Simulation summary

compound; symmetry; system; experiment; method; V/N [Å³ per atom]
Cd2ZnSe3; I-4m2; -; -; DFT-PBE; 28
Sn2C; I41/amd, no. 141; -; -; DFT-PBEsol; 18
Al2GaN2As; P3m1, no. 156; -; -; PBE+D3(BJ); 14
GaSe; I4/mcm, no. 140; +1.2% uniaxial strain along [110]; unstrained GaSe (P63/mmc): volume = 24.24 Å³/atom (diffraction); DFT-PBEsol; 22
Mo3InTe3; P63/m, no. 176; -; -; PET-OMAD-S (machine-learned potential); 25
KAgBr2; P-3m1; +0.75% biaxial strain in the (0001) plane; -; DFT-PBEsol; 28
WC-type NbN; P-6m2, no. 187; +1.5% biaxial strain in the (11-20) plane; unstrained NbN (P-6m2): volume = 10.44 Å³/atom (diffraction); DFT-PBE; 11
SnSTe; R3m, no. 160; -; -; PBE+D3(BJ); 25
Pb; Fm-3m, no. 225; -; volume = 30.33 Å³/atom (diffraction); DFT (LDA); 29
α-CuGaO2; -; -; volume = 11.32 Å³/atom (diffraction); WC; 11
tetragonal SrCuO2; -; -; -; r2SCAN+rVV10; 13
Sn2ZrTiO6; P4mm, no. 99; -; -; DFT-PBE; 14